Calculated properties

Crystal	Symmetry	System	Functional	Remark	Result	experimental value
AgBiBr6Fr2	Fm-3m	-	DFT-r2SCAN	-	average electronic part of the relative permittivity 4.530; polarization-averaged long-wavelength refractive index 2.128; extraordinary minus ordinary refractive index 0.000	-
ZnWO4	P2/c	+1.2% uniaxial strain along [001]	DFT-r2SCAN	-	unit cell dimension a 4.656 Å; b 5.699 Å; c 4.971 Å; density 7.885 g/cm3; average nearest-neighbor distance 1.870 Å; distance from tungsten to the closest atom in its first coordination shell 1.790 Å	ZnWO4 (monoclinic wolframite, P2/c): a = 4.684, b = 5.71, c = 4.922 Å (powder, diffraction, on the paper's own axes); unstrained ZnWO4 (sanmartinite (wolframite type), P2/c): density = 7.872 g/cm³ (298 K, X-ray density, X-ray diffraction)
ordered Mg0.2Cd0.2Zn0.6S	R3m	+2% biaxial (0001) strain at constant perpendicular cell length	DFT-PBEsol	-	lowest zone-centre optic mode frequency (negative when imaginary) 36.13 cm⁻¹; average electronic part of the relative permittivity 5.730; polarization-averaged long-wavelength refractive index 2.394; extraordinary minus ordinary refractive index -0.036	-
antiperovskite Ca3OSn	-	-1.5% strain applied along the [111] axis	DFT-PBEsol	-	V/N 21.7 Å³ per atom	unstrained Ca3OSn (Pm-3m): volume = 22.59 Å³/atom (diffraction)
ordered Mg0.5Cd0.5S0.5Se0.5	P3m1	+1% isotropic strain within the (0001) plane	DFT-PBEsol	-	ΔE vs. the undeformed cell 1.311 meV/atom; ⟨σ∥⟩ (tension positive) 0.822 GPa	-
BiCl6In2Rb	R3	-	SevenNet-l3i5 (machine-learned potential)	-	elastic modulus C44 5.61 GPa; Poisson's ratio (Hill) 0.386; longitudinal wave velocity of the polycrystalline aggregate 2.365 km/s; polycrystalline shear wave velocity 1.018 km/s; Debye temperature (elastic) 102.4 K	-
CdSn4Te5	I4/m	-	DFT-HSE06	-	Debye temperature (elastic) 202.6 K	-
S2Se2Te2Ti3	P3m1	-	rVV10	-	V/N 23.4 Å³ per atom	-
O6SSrW	P3	-	DFT-PBEsol	-	calculated minimum direct energy gap 3.213 eV	-
AsGe3NbTa	Cm	-	DFT-r2SCAN	-	lowest zone-centre optic mode frequency (negative when imaginary) 85.58 cm⁻¹	-
IrMgMoRu	F-43m	fixed MgTaRuIr cell	mTASK	-	average DOS within approximately ±0.2 eV of the Fermi level 0.855 states/eV per atom; average Fermi velocity 2.097 10⁵ m/s; spin polarization near the Fermi level 79.15 %; largest local magnetic moment (spin contribution) 0.769 Bohr magnetons	-
Al5PtTi	P4/mmm	-	DFT-PBEsol	without LO-TO splitting	top zone-centre optical mode 348 cm⁻¹	-
Br6MnNa2Sn	R3	-	DFT-HSE06	-	V/N 30.4 Å³ per atom	-
Ag2CdSeSiTe3	Cm	-	DFT-HSE06	-	distance from silicon to the closest atom in its first coordination shell 2.301 Å; largest Si–ligand distance in the first coordination shell 2.536 Å	-
K2PtS2	Immm	-	PET-OMAD-S (machine-learned potential)	-	V/N 23.6 Å³ per atom	volume = 23.82 Å³/atom (diffraction)
RbCsSc2Te4	P-6m2	-	DFT-PBEsol	-	CBM effective mass 0.56 mₑ	-
CsKNaSb	P-3m1	-4.5% strain applied along the [11-20] axis	DFT-r2SCAN	without LO-TO splitting	top zone-centre optical mode 168 cm⁻¹	-
Ni2PdPtSi2	P4mm	-0.8% strain applied along the [001] axis	MACE-MPA-0 (machine-learned potential)	-	V/N 12.8 Å³ per atom	-
AsCLiO	Cmcm	-	HSE06+D3(BJ)	-	compression modulus 27 GPa	-
CGeNbZr	P-3m1	-	DFT-PBEsol	-	elastic modulus C33 287.4 GPa; elastic modulus C44 144.6 GPa; Poisson's ratio (Hill) 0.257; longitudinal wave velocity of the polycrystalline aggregate 6.558 km/s; polycrystalline shear wave velocity 3.752 km/s; Debye temperature (elastic) 502.6 K	-
In2Si4O11	P-1	-	r²SCAN+D3(BJ)	-	CBM effective mass 0.60 mₑ	-
Pb7Si	R3m	-	PET-OMat-S (machine-learned potential)	-	formation energy per atom 0.36 eV atom⁻¹	-
Ba2O5W	C2/c	-	DFT-PBEsol	-	average electronic part of the relative permittivity 4.789; polarization-averaged long-wavelength refractive index 2.188	-
MoSiB4	Immm	-	PET-OMat-S (machine-learned potential)	-	V/N 8.7 Å³ per atom	-